First-principles data

TaNbN2 in P-3m1, (10-10) surface, 7.5 Å film by DFT-PBEsol => density of states N(E) averaged over approximately EF ± 0.2 eV 0.462 states/eV per atom
trigonal Ag2In3 intermetallic in P-3m1, (0001) surface, t_film = 11.7 Å by DFT (LDA) (remark: doubtful) => density of states N(E) averaged over approximately EF ± 0.2 eV 0.488 states/eV per atom
manganite (HMnO2), O-site Cl (3-fold site), substitution level 1/16 by r2SCAN+rVV10 (remark: doubtful: it includes the strain energy of another functional's geometry) => substitution energy 2.88 eV
rhombohedral tantalum niobium nitride TaNb2N3 in R32, (10-10) surface, t_film = 5.9 Å by DFT-PBE => surface formation energy 2.88 J m⁻²
tetragonal Li2CaSiO4 (lithium calcium silicate) in I-42m, neutral Ca vacancy, calculated in a cell of 32 atoms by DFT-PBEsol => total spin moment ms of the cell 2 Bohr magnetons, largest single-site spin moment (m_max) 0.194 Bohr magnetons
hexagonal germanium oxide, neutral Ge vacancy, calculated in a cell of 27 atoms by DFT-PBE => avg. 1NN radial relaxation around the defect (+ outward, − inward) -0.246 Å, max. displacement of host atoms 0.626 Å
hexagonal YV6Sn6 intermetallic in P6/mmm by DFT-r2SCAN => cell volume per atom 18.5 Å³/atom
rhombohedral scandium indium aluminum nitride Sc2InAl2N5 in R-3m, Sc-site Mg, 25% Mg doping by vdW-DF-C09 (remark: doubtful) => total spin moment ms of the cell 0.224 Bohr magnetons, largest single-site spin moment (m_max) 0.118 Bohr magnetons
trigonal AsBiGaIn in P3m1, (11-20) surface, t_film = 4.3 Å by DFT-r2SCAN (remark: doubtful: it includes the strain energy of another functional's geometry) => surface formation energy 0.36 J m⁻²
Be3HgS2Se2 in R3m, (11-20) surface, 7.3 Å film by DFT-PBEsol => calculated E_gap 1.74 eV
rhombohedral CN3Ti4 in R-3m, neutral C antisite on the N site (site 2 of 2), calculated in a cell of 32 atoms by optB88-vdW => density of states N(E) averaged over approximately EF ± 0.4 eV 0.350 states/eV per atom
Cd4Mg3ZnTe8 in I-4m2 by PET-OMAD-S+D3(BJ) (machine-learned potential) => ΔEf -0.45 eV per atom
rhombohedral AlAsBSb in R3m, (11-20) surface, t_film = 7.7 Å by HSEsol => CBM depth below vacuum 4.22 eV
orthorhombic cesium lithium chloride Cs2LiCl3 in Cmcm by DFT-PBE => cell volume per atom 33.0 Å³/atom
rhombohedral BiSSbTe2 in R3m, isolated sheet, 2-layer stack by PBE+D3(BJ) => cleaving energy 0.55 J m⁻²
zinc-blende CdSe in F-43m by r2SCAN+D3(BJ) => cell volume per atom 28.3 Å³/atom; vs measured: CdSe (P63mc): volume 28.05 Å³/atom (diffraction)
monoclinic Al4Cd2S5Se3 in Cm by PBE+D3(BJ) => electron effective mass 0.26 m₀
monoclinic GeSnTe2 in Cm by DFT-PBEsol => cell volume per atom 28.3 Å³/atom
Ga6TeSe5, neutral Se vacancy (site 3 of 3) in a sheet, 36-atom cell, from the pure elements by DFT-PBEsol => defect formation enthalpy ΔHf 2.87 eV
rhombohedral vanadium manganese cobalt antimonide V2MnCoSb2 in R3m, (11-20) surface, t_film = 4.1 Å by DFT-r2SCAN (remark: doubtful) => vacuum work function 4.26 eV
rhombohedral AlCInTe in R3m, (11-20) surface, t_film = 5.8 Å by HSE06@PBE => CBM depth below vacuum 4.15 eV
monoclinic calcium arsenide CaAs3 in C2/m by optB88-vdW => cell volume per atom 23.8 Å³/atom; vs measured: CaAs3 (P-1): volume 22.86 Å³/atom (diffraction)
rhombohedral LaY intermetallic in R-3m by LDA (VWN) => density of states N(E) averaged over approximately EF ± 0.2 eV 1.310 states/eV per atom
trigonal indium aluminum nitride InAlN2 in P3m1, neutral In vacancy (site 3 of 3), 36-atom host supercell, chemical potentials taken from the elemental phases by SCAN (remark: doubtful: it includes the strain energy of another functional's geometry) => defect formation enthalpy ΔHf 5.78 eV